Simulation summary

formula; space group; method; remark; net magnetic moment μ [Bohr magnetons per atom]; expt.
ZnMn2O4; I41/amd; SCAN; in its own antiferromagnetic order; 0.0; -
NiPS₃; No. 12; AM05; "it relaxed far from the starting structure; in its own antiferromagnetic order"; 0.0; -
cubic FeGe; -; RPBE; -; 0.6; saturation moment per atom = 0.5 μB (B20, bulk, field-saturated helimagnet)
Mo₂N; No. 141; PBE0; -; 0.0; -
chalcopyrite CuFeS₂; -; RPBE; in its own antiferromagnetic order; 0.0; -
MnSn2; I4/mcm; rev-vdW-DF2; in its own antiferromagnetic order; 0.0; -
EuIn₂As₂; No. 194; r2SCAN+D3; -; 1.4; saturation moment per atom = 1.38 μB (single crystal, in a saturating field, 2 K, magnetization isotherm)
Ni3(BO3)2; Pnnm; PBE+D3; "D3 may have made this false; in its own antiferromagnetic order"; 0.0; -
A15 Nb3Al; Pm-3n; LAK; -; 0.3; -
skutterudite EuOs₄Sb₁₂; -; RPBE; -; 0.4; saturation moment per atom = 0.353 μB (filled skutterudite, single crystal, printed per Eu)
A15 Nb₃Pb; -; DFT-HSE06; -; 0.2; -
BaEr2CuO5; Pnma; B3LYP; "in its own antiferromagnetic order; 4f moments left out"; 0.0; -
RbOs₂O₆ β-pyrochlore; -; r2SCAN+D4; in its own antiferromagnetic order; 0.0; -
Cu3Mg(OH)6Cl2; P-3m1; r2SCAN0; -; 0.2; -
trirutile CoSb₂O₆; -; PBE0; in its own antiferromagnetic order; 0.0; -
Heusler Mn₂VGa; -; optB88-vdW; -; 0.5; saturation moment per atom = 0.415 μB (L2_1)
Ba2BiFeS5; Pnma; DFT-PBE; in its own antiferromagnetic order; 0.0; -
full-Heusler Co₂TiGa; -; r2SCAN+D3; in its own antiferromagnetic order; 0.0; saturation moment per atom = 0.1875 μB
Ni31Si12; P321; r2SCAN+D3; -; 0.0; -
PrFe₄P₁₂; No. 204; DFT-r2SCAN; 4f moments left out; 0.0; -
GdAgGe; No. 189; HSEsol; in its own antiferromagnetic order; 0.0; -
YbPO4; I41/amd; r2SCANh; in its own antiferromagnetic order; 0.0; -
lithiophilite (LiMnPO₄); -; r2SCANh; in its own antiferromagnetic order; 0.0; -
GdPd; No. 63; vdW-DF-cx; in its own antiferromagnetic order; 0.0; -
YbAgGe; No. 189; rev-vdW-DF2; -; 0.0; -
alpha-MnSO₄; -; HSE06+D3; "D3 may have made this false; in its own antiferromagnetic order"; 0.0; -
Sc₅Ga₃; No. 193; revPBE+D3; -; 0.0; -
corundum-type Ti₂O₃; -; AM05; -; 0.0; -
magnesiochromite (MgCr₂O₄); -; r2SCAN+D4; in its own antiferromagnetic order; 0.0; -
K₂EuSiSe₅; No. 14; PBE+D3; in its own antiferromagnetic order; 0.0; -
LiTi₂O₄ spinel; -; MS2; -; 0.1; -
huntite-type GdFe₃(BO₃)₄; -; B3LYP; in its own antiferromagnetic order; 0.0; -